When As3PTe6 (space group Pm) is calculated with r²SCAN+D3(BJ) (remark: doubtful: the gap is so narrow that the bands may be crossed or inverted), the calculated band gap E_g is 0.13 eV.
We ran HSE06 on L12 ZrRh3 (space group Pm-3m) and found that its calculated band gap E_g is 0.00 eV.
We ran BEEF-vdW on Cu8Ag (space group I4/mmm) (+2.4% biaxial strain in the (001) plane) and found that its calculated band gap E_g is 0.00 eV.
We ran HSE06 on Ag2CaSrP2 (space group P-3m1) and found that its calculated band gap E_g is 0.87 eV.
We ran HSE06 on Ca2STe (space group R3m) and found that its calculated band gap E_g is 3.13 eV.
When defect chalcopyrite CdGa2Se4 (space group I-4) (on the lattice of MnGa2Se4) is calculated with vdW-DF2, the calculated band gap E_g is 0.90 eV. When unstrained CdGa2Se4 (I-4) is measured, the band gap is 2.43 eV.
We ran PBEsol on L12-ordered Ni3Au (on the lattice of AuCu3) and found that its calculated band gap E_g is 0.00 eV.
When Nb3Mn2Pd (space group P4/mmm) is calculated with rSCAN, the calculated band gap E_g is 0.00 eV.
When SbNS2Cl6 (space group Immm) is calculated with HISS, the calculated band gap E_g is 3.36 eV.
We ran rVV10 on Mo3S3Se2Te (space group Cm) (+1.5% biaxial strain in the (001) plane, other dimensions held) and found that its calculated band gap E_g is 0.66 eV.
When CsC2N2Br (space group R-3m) is calculated with M08-HX, the calculated band gap E_g is 8.86 eV.
When AgMgCl3 (space group R-3) (+4.5% biaxial strain in the (0001) plane, other dimensions held) is calculated with r²SCAN0, the calculated band gap E_g is 5.70 eV.